Compound, Space group, Case, Method, Remark, Total magnetic moment per atom [μ_B/atom], experiment
RuRh3, -, "(100) film, about 8 Å thick, with Fe for the outermost Ru", AM05, -, 0.45, -
TiLiSi₂O₆, C2/c, "(110) surface, film thickness 12.6 Å", r2SCAN+D3(BJ), -, 0.10, -
CoAuAgSn2, P3m1, -, PBEsol, -, 0.03, -
RhBaTeO₆, P312, "(112̄0) surface, film thickness 10.5 Å", HSE06, "doubtful: a missing or small moment may come from starting with too little spin, or none", 0.00, -
UAuSn, P63/mmc, -, r2SCAN, -, 1.03, -
XA-type CoFe₂Si, -, -, HSE06, -, 1.49, "saturation moment per atom 1.22 μB (polycrystal, 5 K, SQUID magnetometry at 5 T)"
TaCrC₂, P4/mmm, -, r2SCAN, -, 0.61, -
L12 Pd₃Fe, -, -, AM05, -, 1.05, "saturation moment per atom 1 μB (Cu3Au type, approximate value)"